{"formula": "Fe3Co5", "sg": "Amm2", "xc": "PBEsol", "largest Fe–ligand distance in the first coordination shell [Å]": 2.517}
{"formula": "TaNbRu5Co", "sg": "Immm", "case": "[100] axis strained uniaxially by -3%", "xc": "MACE-MPA-0 (machine-learned potential)", "atomic volume [Å³ per atom]": 14.4}
{"formula": "Zr4Al3", "sg": "P6/mmm", "xc": "PBEsol", "DOS within ~0.2 eV of E_F [states/eV per atom]": 0.526}
{"formula": "PtS", "sg": "P42/mmc", "xc": "PBE", "C33 [GPa]": 293.0, "C44 [GPa]": 29.04, "ν_VRH": 0.379, "speed of sound (longitudinal, polycrystalline) [km/s]": 4.234, "S-wave velocity of the polycrystalline material [km/s]": 1.869, "θ_D from the mean sound velocity [K]": 234.8}
{"formula": "Hf3GeSi2N8", "sg": "Pm", "xc": "GLLB-SC", "theoretical VBM–CBM gap [eV]": 3.66}
{"formula": "Fe5Co4Ni", "sg": "R-3m", "case": "+2.25% biaxial (0001) strain at constant perpendicular cell length", "xc": "PBEsol", "mean nearest-neighbour distance [Å]": 2.414, "shortest bond length from Ni to its first coordination sphere [Å]": 2.437, "largest Ni–ligand distance in the first coordination shell [Å]": 2.478}
{"formula": "PdBrCl", "sg": "Cc", "case": "[100] axis strained uniaxially by +1%", "xc": "rev-vdW-DF2", "m_e* [m_0]": 0.66}
{"formula": "Hf2TiS3Se3", "sg": "P3m1", "case": "+1.2% equibiaxial strain in (0001)", "xc": "PBE+D3(BJ)", "theoretical VBM–CBM gap [eV]": 0.16}
{"formula": "GeSO3", "sg": "P21/m", "xc": "SevenNet-l3i5 (machine-learned potential)", "remark": "doubtful: it relaxed to a cell whose proportions differ from the given one's by over 8%; without LO-TO splitting", "highest optical phonon frequency at Γ [cm⁻¹]": 865}
{"formula": "Na2Zn3Te4", "sg": "P-43m", "case": "+1% biaxial strain in the (111) plane", "xc": "MACE-MPA-0 (machine-learned potential)", "atomic volume [Å³ per atom]": 31.8}
{"formula": "Ti4TaCN4", "sg": "Imm2", "xc": "PBE", "atomic volume [Å³ per atom]": 10.0}
{"formula": "ordered NiSe0.5S0.5", "sg": "P-6m2", "case": "[1-100] axis strained uniaxially by +1%", "xc": "PBE", "atomic volume [Å³ per atom]": 14.5}
{"formula": "ordered Mg0.5Zn0.5O", "sg": "P3m1", "case": "-0.5% equibiaxial strain in (0001)", "xc": "PBE", "atomic volume [Å³ per atom]": 12.2}
{"formula": "ordered Ge0.125Si0.875", "sg": "P-43m", "case": "-3.6% equibiaxial strain in (001)", "xc": "PBEsol", "theoretical VBM–CBM gap [eV]": 0.00}
{"formula": "ordered LiTa0.5Nb0.5O3", "sg": "R3", "case": "-2.4% equibiaxial strain in (0001)", "xc": "HSE06", "theoretical lowest direct bandgap [eV]": 5.110}
{"formula": "ordered Ta0.5Nb0.5Ir", "sg": "P4/mmm", "case": "+1.6% biaxial (001) strain at constant perpendicular cell length", "xc": "MACE-MPA-0 (machine-learned potential)", "remark": "without LO-TO splitting", "highest optical phonon frequency at Γ [cm⁻¹]": 183}
{"formula": "ordered Mg0.75Zn0.25O", "sg": "Pmmm", "xc": "PBEsol", "largest Zn–ligand distance in the first coordination shell [Å]": 2.138}
{"formula": "Cd2Pb3Se2Te3", "sg": "Cm", "xc": "revPBE", "remark": "doubtful: it relaxed to a cell whose proportions differ from the given one's by over 8%", "E_form [eV per atom]": -0.40}
{"formula": "ordered Ta0.5Nb0.5N", "sg": "P4/mmm", "xc": "PBEsol", "avg. Fermi velocity v_F [10⁵ m/s]": 8.515}
{"formula": "CdHgSeTe", "sg": "P3m1", "xc": "PBE", "lowest q = 0 optical phonon frequency ν_opt (minus sign if imaginary) [cm⁻¹]": 22.91}
{"formula": "Li2LaAl", "sg": "Fm-3m", "xc": "r2SCAN", "E_form [eV per atom]": -0.21}
{"formula": "LaNaOS", "sg": "P4/nmm", "xc": "PBE+D3(BJ)", "m_e* [m_0]": 0.40}
{"formula": "lithium ditungstate", "sg": "P-1", "case": "+2% biaxial (001) strain at constant perpendicular cell length", "xc": "r2SCAN", "remark": "doubtful", "hole eff. mass (directional harmonic avg.) [m_0]": 5.446}
{"formula": "C54 TiSi2", "sg": "Fddd", "case": "+1% biaxial strain in the (001) plane", "expt.": "unstrained TiSi2 (Fddd): volume 14.14 Å³/atom (diffraction)", "xc": "LDA", "atomic volume [Å³ per atom]": 13.8}
{"formula": "BAlNP", "sg": "R3m", "case": "+1% equibiaxial strain in (0001)", "xc": "SevenNet-l3i5 (machine-learned potential)", "atomic volume [Å³ per atom]": 11.6}
{"formula": "ordered Ga1.5Al0.5O3", "sg": "R3", "case": "+3% biaxial (0001) strain at constant perpendicular cell length", "xc": "MACE-MPA-0 (machine-learned potential)", "strain energy E_s [meV per atom]": 27.02, "average in-plane normal stress (+ tensile, − compressive) [GPa]": 13.91}
{"formula": "lanthanum aluminate", "sg": "I4/mcm", "expt.": "LaAlO3 (amorphous): band gap 5.6 eV", "xc": "GW (G0W0 from PBE)", "theoretical VBM–CBM gap [eV]": 4.88}
{"formula": "chalcopyrite copper gallium telluride", "sg": "I-42d", "case": "-0.8% equibiaxial strain in (001)", "xc": "PBE", "atomic volume [Å³ per atom]": 28.0}
{"formula": "cubic Laves phase dysprosium dialuminide", "xc": "r2SCAN", "theoretical VBM–CBM gap [eV]": 0.00}
{"formula": "Pb6S3SeTe2", "sg": "C2/m", "xc": "HSE06", "theoretical VBM–CBM gap [eV]": 0.98}
{"formula": "Mn2Fe3Ni5", "sg": "P2/m", "case": "+1.5% equibiaxial strain in (001)", "xc": "MACE-MPA-0 (machine-learned potential)", "strain energy E_s [meV per atom]": 3.983, "average in-plane normal stress (+ tensile, − compressive) [GPa]": 3.507}
{"formula": "cubic gallium phosphide", "case": "+1.6% equibiaxial strain in (001)", "xc": "PBE+D3", "strain energy E_s [meV per atom]": 4.177, "average in-plane normal stress (+ tensile, − compressive) [GPa]": 2.006}